Pt₆InGe (space group I-42m)
functional: LDA
N(E) within ~0.2 eV of E_F: 0.512 states/eV per atom

Sb₃Se₂ (space group R-3m), -3.6% equibiaxial strain in (0001)
functional: HSE06
remark: doubtful
energy relative to the unstrained structure: 16.17 meV per atom

Be₄Te₃Se (space group Amm2), +3% equibiaxial strain in (010)
functional: PBEsol
energy relative to the unstrained structure: 11.74 meV per atom
mean in-plane stress (negative in compression): 2.815 GPa

MgZn2S3 (space group I-4m2)
functional: r2SCAN
V/N: 20.5 A^3/atom

AgHfNbO5 (space group C2/c), on the lattice of AgHfVO5
functional: HISS
calculated E_g (direct): 4.514 eV

Au₂NiIn (space group I4/mmm)
functional: PBEsol
remark: without LO-TO splitting
top zone-centre optical mode: 176 cm^-1

SnSi₃C₆ (space group Cm), at a pressure of 10 GPa
functional: PBEsol
remark: without LO-TO splitting
top zone-centre optical mode: 1114 cm^-1

TaPd₂ (space group Immm)
functional: PET-OMat-S (machine-learned potential)
V/N: 15.9 A^3/atom
experiment: volume = 15.36 Å³/atom (diffraction)

MoAl (space group Fd-3m)
functional: PET-OMAD-S (machine-learned potential)
V/N: 14.8 A^3/atom

Ti₃TaC (space group Pm-3m)
functional: PBEsol
lowest zone-center optical phonon frequency (negative if imaginary): 159.6 cm^-1

Rb2NaInI4 (space group P2/m)
functional: r2SCAN
E_form: -1.46 eV atom⁻¹

Zr₂MoAg (space group P4/mmm)
functional: MS-PBEl
V/N: 19.4 A^3/atom

Pd₂B (space group C2/m), in the unit cell of Ni₂B
functional: PBEsol
N(E) within ~0.2 eV of E_F: 0.231 states/eV per atom

HgZn3STe3 (space group P3m1), +2.4% biaxial strain in the (10-10) plane
functional: GAM
energy relative to the unstrained structure: 5.704 meV per atom
mean in-plane stress (negative in compression): 1.369 GPa

ZrWN₂ (space group P-6)
functional: optB86b-vdW
calculated energy band gap: 0.00 eV

Cs₅CuO₂Te (space group P4/mmm), at a pressure of 1 GPa
functional: HSE06
calculated energy band gap: 1.96 eV

KBr2Cl (space group R-3m)
functional: r2SCAN
largest normal-mode wavenumber at the simulation cell's Brillouin-zone center: 193.3 cm^-1
mixing energy relative to KBr₃ and KCl₃ in the R-3m structure: 67.01 meV per atom

Pb₃CdS₄ (space group Pmmm)
functional: GAM
remark: doubtful
effective mass of electrons: 0.32 m₀

OsSi₄Sb₄ (space group P1)
functional: PBEsol
lowest zone-center optical phonon frequency (negative if imaginary): 93.13 cm^-1

HfIr2Cu (space group I4/mmm)
functional: PBEsol
bulk resistivity × MFP, directional mean: 9.348 10⁻¹⁶ Ω m²
(ρλ)_ab: 8.748 10⁻¹⁶ Ω m²
ρλ product along [001]: 10.83 10⁻¹⁶ Ω m²
polycrystalline Poisson's ratio ν (Hill average): 0.337
v_L (polycrystal): 4.526 km/s
isotropic aggregate V_S: 2.244 km/s

cubic InN, +0.8% equibiaxial strain in (001)
functional: r2SCAN
V/N: 15.7 A^3/atom
experiment: unstrained InN (P63mc): volume = 15.39 Å³/atom (diffraction)

Mg₆IrAg₂ (space group P-3m1)
functional: WC
N(E) within ~0.2 eV of E_F: 0.376 states/eV per atom

La₂Ir₂GeSi (space group P4mm)
functional: r²SCAN+SOC
V/N: 22.2 A^3/atom

Al₃N₂As (space group I-4m2), in the unit cell of Al₃N₂P
functional: LAK
N(E) within ~0.2 eV of E_F: 0.040 states/eV per atom